First-principles data

Q: What does r2SCAN+U give for Ba₇PbMn₆O₂₀ (space group Cm, monoclinic) (remark: the magnetic order is undecided)?
A: The largest atomic moment is 2.54 μB, the magnetisation is 0.00 T and the lead of parallel spins over the best other order is -15 meV per magnetic atom.

Task: estimate the r2SCAN result for full-Heusler Fe₂VGe.
Answer: largest atomic moment 1.81 μB, magnetisation 0.00 T and size of the spin polarisation at Fermi level 0.00 %

Q: What does r2SCAN+U give for LaTi₇O₁₂ (space group P1, triclinic)?
A: The largest atomic moment is 0.80 μB, the magnetisation is 0.37 T and the lead of parallel spins over the best other order is 7 meV per magnetic atom.

Q: What does r2SCAN give for MnNiAl₂ (space group Pmma, orthorhombic) (remark: the magnetic order is undecided)?
A: The largest atomic moment is 3.14 μB, the magnetisation is 0.00 T, the size of the spin polarisation at Fermi level is 0.00 % and the lead of parallel spins over the best other order is -3 meV per magnetic atom.
Experimentally, Ni0.5Mn0.5Al (alloy, Pm-3m) has a saturation moment per atom of 0.385 μB (4 K, vibrating sample magnetometry).